PET-MAD-S 1.6+D3(BJ) (machine-learned potential) predicts that CdZnGeSe4 (I-4, #82) has a bulk modulus B of 41 GPa.
hybrid DFT (HSE06) predicts that Cd3MgO4 (Pmmm, #47) (constrained to the Ca3MgO4 lattice) has an average nearest-neighbour interatomic distance of 2.286 Å and a ⟨dNN⟩ (Cd site, 6-fold coordination) of 2.367 Å.
DFT (r2SCAN) gives Ca2Co3Pt (R-3m, #166) a lowest zone-center optical phonon frequency (negative if imaginary) of 117.4 1/cm.
When PdCu (Pm-3m) is measured, the formation enthalpy is -25.3 kJ/mol. RPA@r2SCAN predicts that beta-PdCu has a formation enthalpy of -0.16 eV per atom.
EV93 gives Al3TaO7 (C2221, #20) a theoretical E_gap of 3.17 eV.
DFT (r2SCAN) predicts that PoGa2S4 (I4/m) (+2.4% biaxial strain in the (001) plane) has an ε⊥ (normal to the (001) plane) of -0.415 %.
PET-OMAD-S (machine-learned potential) gives B3PAsSb (Cm, #8) a V/N of 14.1 Å³/atom.
AM05 gives Ni2CuGa (P4/mmm, #123) (remark: doubtful) a mean magnitude of the group velocity on the Fermi surface of 3.841 10⁵ m/s.
MACE-MPA-0 (machine-learned potential) gives La6Sb3SeS2 (C2/m, #12) a V/N of 31.0 Å³/atom.
PET-MAD-S 1.6 (machine-learned potential) predicts that BaGeSb (P-6m2, #187) has a formation enthalpy of -0.69 eV per atom.
PBE0 gives Rb2NaInI4 (P2/m, #10) a theoretical E_gap of 4.14 eV.
mBEEF predicts that TiCuB (P-3m1, #164) has a theoretical E_gap of 0.00 eV.
hybrid DFT (HSE06) gives Ti2Ru2CN (Imm2, #44) (remark: doubtful: it includes the strain energy of another functional's geometry) a formation enthalpy of -0.57 eV per atom.
r2SCAN+SOC gives Sr4NiPtCu2P4 (Imm2) a theoretical E_gap of 0.00 eV.
DFT-PBEsol predicts that Hf3ON (R3m, #160) (remark: without LO-TO splitting) has a highest-frequency Γ mode without LO–TO splitting of 537 1/cm.
DFT (r2SCAN) gives CdHgSeTe (P3m1) a theoretical density of 6.681 g/cm³, an average nearest-neighbour interatomic distance of 2.734 Å, a cell parameter a of 4.500 Å, a c of 14.73 Å and a ⟨dNN⟩ (Hg site, 4-fold coordination) of 2.743 Å.
Measurements on ZnTiO3 (R-3) find a formation enthalpy of -309.1 kcal/mol (298 K). vdW-DF2 predicts that ZnTiO3 (Cmc21, #36) has a formation enthalpy of -2.70 eV per atom.
DFT-PBEsol gives Ti3In (P4/mmm, #123) (remark: doubtful: the cell is unstable against strain in DFT) a single-crystal elastic constant C11 of 96.13 GPa, a single-crystal elastic constant C12 of 135.0 GPa, a single-crystal elastic constant C13 of 103.3 GPa, a single-crystal elastic constant C33 of 125.0 GPa and a single-crystal elastic constant C44 of 72.21 GPa.
DFT (r2SCAN) gives ScAl2CNO (R-3m, #166) (uniaxial strain ∥ [11-20]: -1.5%) an average transverse strain of 0.346 %.
PET-OMat-S (machine-learned potential) predicts that MoCr2Al (Fm-3m, #225) has a formation enthalpy of -0.05 eV per atom.
DFT-PBEsol gives Ga3BNAs3 (Pmm2) a lowest zone-center optical phonon frequency (negative if imaginary) of 61.83 1/cm.
hybrid DFT (HSE06) gives Ba2TaSnO6 (P4/mmm, #123) (uniaxial strain ∥ [110]: +1.5%) a theoretical E_gap of 0.00 eV.
DFT (r2SCAN) gives NbMoV2C2 (P4mm, #99) a V/N of 11.8 Å³/atom.
In the lab, CdZn3Se4 (alloy, F-43m) shows a band gap of 2.46 eV (film, 15 K, photoluminescence). GW (G0W0@r2SCAN) gives CdZn3Se4 (R3m, #160) a theoretical smallest direct gap of 2.001 eV.